How well do first-principles methods describe orthorhombic Pb3O4 (Pbam)?

Volume. Calculations give 18.55 Å³/atom with PBEsol and 18.08 Å³/atom with r²SCAN+rVV10. Experiment gives 18.21 Å³/atom (240 K, diffraction).